DFT results

1. KU2Se6 (Immm): r²SCAN+rVV10 V/N 27.1 Å3/atom [expt.: volume 27.17 Å³/atom (153 K, diffraction)]
2. AlB2-type gadolinium disilicide: PBE V/N 19.4 Å3/atom
3. Ga3BeSbTe4 (P1, #1): r²SCAN V/N 29.1 Å3/atom
4. Sn2Ni4Ca (I4/mcm, #140): r²SCAN+rVV10 V/N 16.1 Å3/atom
5. K2(H2SO4)(HSO4)2 (Fdd2): r²SCAN+rVV10 V/N 13.5 Å3/atom
6. Mn5Cs9F24 (I4/mmm, #139): r²SCAN+U V/N 19.6 Å3/atom
7. FeCsF3 (P-1, #2): r²SCAN+U V/N 16.8 Å3/atom [expt.: FeCsF3 (P63/mmc): volume 16.31 Å³/atom (diffraction)]
8. Au (Im-3m): r²SCAN V/N 17.7 Å3/atom [expt.: Au (Fm-3m): volume 16.96 Å³/atom (diffraction)]
9. CuAu-ordered In0.5Ga0.5Sb: r²SCAN V/N 32.0 Å3/atom
10. Cs2CrGeCl6 (I4/mmm): r²SCAN+U+rVV10 V/N 27.4 Å3/atom
11. BiMnBaSb (Imm2, #44): r²SCAN V/N 32.2 Å3/atom
12. ordered Na0.5Li0.5F (Pna21, #33): r²SCAN V/N 10.4 Å3/atom
13. Bi2FeGd6 (P-62m, #189): r²SCAN V/N 29.1 Å3/atom [expt.: volume 28.40 Å³/atom (190 K, diffraction)]
14. Ho2Cu3AuSi4 (P-4m2): r²SCAN V/N 16.1 Å3/atom
15. NbLi2Se2Br (P63/mmc, #194): HSE06+D3 V/N 17.1 Å3/atom
16. NbPbTl3O5 (Cm, #8): r²SCAN+rVV10 V/N 17.4 Å3/atom